When GaO$_{6}$ScY$_{2}$ (space group R$\bar{3}$, rhombohedral) (lattice parameters set to Y$_{2}$ScAlO$_{6}$ values) is calculated with DFT-r2SCAN, the calculated direct gap E$_{g}$,dir is 5.295 eV.
When La$_{2}$O$_{2}$S (space group P$\bar{3}$m1, trigonal) (lattice parameters set to Pr$_{2}$O$_{2}$S values) is calculated with HSEsol, the calculated direct gap E$_{g}$,dir is 4.614 eV.
We ran LAK on In2AlN3 (space group P3m1) (+0.5% uniaxial strain along [0001]) and found that its calculated direct gap E$_{g}$,dir is 0.897 eV.
We ran DD-r²SCANH on C3H6Se (space group P21/c) and found that its calculated direct gap E$_{g}$,dir is 5.960 eV.
We ran GW (G0W0@r²SCAN) on GeLiNaO$_{6}$Te (space group R3, rhombohedral) (-2% isotropic strain within the (0001) plane) and found that its calculated direct gap E$_{g}$,dir is 6.834 eV.
When Sr2ScTaO6 (space group P4/mmm) is calculated with DFT-HSE06, the calculated direct gap E$_{g}$,dir is 2.823 eV.
When SeZn (space group R3m, rhombohedral) (+0.5% isotropic strain within the (0001) plane) is calculated with DFT-HSE06, the calculated direct gap E$_{g}$,dir is 2.341 eV. In experiments on unstrained SeZn (F-43m), the band gap is 2.58 eV (298 K, direct).
We ran HSE06+D3(BJ) on C$_{10}$H$_{8}$Cl$_{2}$F$_{2}$N$_{2}$Pt (space group P$\bar{1}$, triclinic) (at 0.5 GPa) and found that its calculated direct gap E$_{g}$,dir is 3.699 eV.
When Cl$_{2}$CsILi$_{2}$ (space group I$\bar{4}$2m, tetragonal) is calculated with MS2, the calculated direct gap E$_{g}$,dir is 5.196 eV.
We ran r²SCAN+D3(BJ) on AuIS$_{2}$ (space group C222$_{1}$, orthorhombic) and found that its calculated direct gap E$_{g}$,dir is 0.842 eV.
When MgZrIrAl (space group F-43m) is calculated with DFT-HSE06, the calculated direct gap E$_{g}$,dir is 2.030 eV and the hole effective mass (harmonic mean over directions) is 0.559 mₑ.
When Ba$_{2}$CaSe$_{3}$ (space group P$\bar{3}$m1, trigonal) (lattice parameters set to Ba$_{2}$CaS$_{3}$ values) is calculated with DFT-r2SCAN, the calculated direct gap E$_{g}$,dir is 2.472 eV.
We ran DFT-HSE06 on ordered Cd$_{0.8}$Zn$_{0.2}$S (space group R3m, rhombohedral) and found that its calculated direct gap E$_{g}$,dir is 2.220 eV.
When tetragonal OSZr is calculated with HSEsol, the calculated direct gap E$_{g}$,dir is 1.460 eV.
We ran DFT-HSE06 on CdHg$_{4}$MgS$_{6}$ (space group Cm, monoclinic) (-0.8% [100] uniaxial strain) and found that its calculated direct gap E$_{g}$,dir is 1.362 eV, its strain energy is 0.267 meV atom⁻¹ and its uniaxial stress (+ tensile, − compressive) is -0.407 GPa.
When O$_{4}$Rb$_{3}$Tc (space group I$\bar{4}$2m, tetragonal) (+1% [100] uniaxial strain) is calculated with RS-DDH, the calculated direct gap E$_{g}$,dir is 3.741 eV.
When Mg7S2Se2Te3 (space group R3m) (-1.5% biaxial strain in the (11-20) plane) is calculated with DFT-HSE06, the calculated direct gap E$_{g}$,dir is 2.339 eV, the strain energy is 3.069 meV atom⁻¹ and the mean in-plane stress (negative in compression) is -1.140 GPa.
When CdFO$_{2}$Sb (space group P2$_{1}$/m, monoclinic) (+1% [010] uniaxial strain) is calculated with HSE06+D3, the calculated direct gap E$_{g}$,dir is 3.199 eV, the hole effective mass (harmonic mean over directions) is 0.830 mₑ, the strain energy is 0.514 meV atom⁻¹ and the uniaxial stress (+ tensile, − compressive) is 1.011 GPa.
We ran r²SCAN+D3(BJ) on C16H4F6P2Se2 (space group P-1) (at 1.5 GPa) and found that its calculated direct gap E$_{g}$,dir is 1.538 eV.
We ran DFT-r2SCAN on Cs2KZrOF5 (space group I4mm) and found that its calculated direct gap E$_{g}$,dir is 5.604 eV.
When Ni$_{3}$O$_{7}$Zn (space group R$\bar{3}$, rhombohedral) (+1% isotropic strain within the (0001) plane) is calculated with DD-RSH-CAM, the calculated direct gap E$_{g}$,dir is 2.972 eV.
When Cl$_{5}$GaNa$_{4}$ (space group C2/m, monoclinic) (+1% isotropic strain within the (001) plane) is calculated with DFT (LDA), the calculated direct gap E$_{g}$,dir is 3.854 eV.
When AgCaFTe (space group P4/nmm, tetragonal) (+1% [001] uniaxial strain) is calculated with DD-r²SCANH, the calculated direct gap E$_{g}$,dir is 2.531 eV.
We ran TASK on Cu$_{2}$HgS$_{2}$Te$_{2}$Zr (space group C2, monoclinic) and found that its calculated direct gap E$_{g}$,dir is 0.549 eV.
We ran DFT-PBEsol on Cd$_{2}$Pb$_{3}$S$_{6}$Sn (space group P3m1, trigonal) and found that its calculated direct gap E$_{g}$,dir is 0.359 eV.
We ran DFT-HSE06 on zinc-blende CdTe (space group F-43m) and found that its calculated direct gap E$_{g}$,dir is 1.505 eV. Measurements on CdTe (F-43m) find a band gap of 1.45 eV (bulk).
We ran DFT-PBEsol on La$_{2}$NbO$_{8}$Ta (space group C2, monoclinic) (-1.6% isotropic strain within the (100) plane) and found that its calculated direct gap E$_{g}$,dir is 3.804 eV.
When CHI$_{3}$ (space group P6$_{3}$, hexagonal) (at 8 GPa) is calculated with GLLB-SC, the calculated direct gap E$_{g}$,dir is 2.354 eV.
We ran DD-r²SCANH on vacancy-ordered double perovskite Br$_{6}$Rb$_{2}$Se (space group Fm$\bar{3}$m, cubic) (-1.2% [111] uniaxial strain) and found that its calculated direct gap E$_{g}$,dir is 3.574 eV.
We ran DFT-HSE06 on Cd$_{2}$MgTe$_{3}$ (space group Imm2, orthorhombic) and found that its calculated direct gap E$_{g}$,dir is 2.159 eV.
We ran GW (G0W0@PBEsol) on Se$_{3}$Y$_{2}$ (space group P$\bar{3}$m1, trigonal) ([1$\bar{1}$00]–[0001] shear strain: +0.75%) and found that its calculated direct gap E$_{g}$,dir is 2.465 eV and its median energy of optical transitions is 5.391 eV.
When RTP (O$_{5}$PRbTi) (at 2.5 GPa) is calculated with DFT-HSE06, the calculated direct gap E$_{g}$,dir is 4.873 eV and the hole effective mass (harmonic mean over directions) is 1.832 mₑ. In experiments on O5PRbTi (Pna21) at ambient pressure, the optical gap is 3.22 eV (along c, polarized transmission).